DFT results

PBE+D3(BJ) run on Ga5Al3Sb3As5 (space group P3m1) (remark: doubtful: it includes the strain energy of another functional's geometry) finished: formation energy = -0.2 eV per atom
DFT (r2SCAN) run on stannite-type CZTS finished: formation energy = -0.6 eV per atom [lab value: Cu2ZnSnS4 (I-4): formation enthalpy = -467.6 kJ/mol]
PET-OMat-S (machine-learned potential) run on trigonal Al1 Cu1 Ir1 (space group P3m1) (remark: without LO-TO splitting) finished: highest zone-center phonon frequency = 350 cm⁻¹
PBE+D3(BJ) run on trigonal ordered WS0.75Se1.25 (space group P3m1), (0001) biaxial strain, ε_∥ = +3%, ε_⊥ = 0 finished: mean distance to the nearest neighbour = 2.494 Å, shortest distance from W to its first shell of neighbours = 2.439 Å, longest distance from W to its first shell of neighbours = 2.553 Å
DFT (PBEsol) run on rhombohedral B2 Hg1 O6 Sr2 (space group R-3m), biaxially strained by -3% in the (0001) plane finished: mean electron effective mass = 0.38 electron masses
DFT (PBEsol) run on tetragonal F2 Hf1 Te1 (space group P4/mmm) finished: lowest optical phonon at the zone centre (negative if imaginary) = -108.3 cm⁻¹
HSE06@PBE run on tetragonal ordered Ga0.75Al0.25As (space group I-42m) finished: calculated band gap = 1.5 eV [lab value: Ga0.75Al0.25As (alloy, F-43m): band gap = 1.81 eV (film, 300 K, direct, reflectivity)]
DFT (LDA) run on S2 Se2 Sn1 Ta1, freestanding sheet, +0.8% equibiaxial in-plane strain finished: density of states within about 0.2 eV of the Fermi level = 0.401 states/eV per atom, energy relative to the unstrained cell = 0.880 meV/atom, mean in-plane stress, positive in tension = 0.514 N/m
DFT (LDA) run on niobium ditelluride, freestanding sheet, lattice fixed to that of MoTe2 finished: work function = 5.1 eV
DFT (r2SCAN) run on tetragonal Br2 Cl1 Cs1 Pb1 (space group P4/mmm), (100) biaxial strain, ε_∥ = +1.6%, ε_⊥ = 0 finished: hole mass (harmonic mean over directions) = 0.206 m_e, energy relative to the unstrained cell = 3.312 meV/atom, mean in-plane stress, positive in tension = 0.880 GPa
hybrid DFT (HSE06) run on trigonal Cd7 Hg1 S6 Te2 (space group P3m1), biaxially strained by +2% in the (0001) plane finished: calculated smallest direct gap = 0.524 eV
DFT (PBEsol) run on RuCo3Si4 (space group R3), -4.5% uniaxial strain along [1-100] finished: density of states within about 0.2 eV of the Fermi level = 0.606 states/eV per atom, spin polarisation near the Fermi level = -22.97 %, largest spin moment on one atom = 0.235 μB, uniaxial stress, positive in tension = -14.85 GPa
PBE+SOC run on cubic Bi2 Rb1 (space group Fd-3m) (remark: doubtful) finished: density of states within about 0.2 eV of the Fermi level = 0.512 states/eV per atom
DFT (PBE) run on orthorhombic Br5 I1 Rb2 Sn1 Sr1 (space group Pmmm), 2 GPa finished: volume = 40 Å³ per atom
DFT (PBE) run on cubic Mo1 Os1 Ta2 (space group Fm-3m), biaxially strained by -1.5% in the (001) plane (remark: without LO-TO splitting) finished: highest zone-center phonon frequency = 238 cm⁻¹
GW (G0W0 from LDA) run on hexagonal diamond silicon (space group P6_3/mmc), biaxially strained by -0.75% in the (0001) plane finished: calculated smallest direct gap = 1.744 eV [lab value: unstrained Si (phase not stated): smallest direct gap = 3.4 eV (4 K)]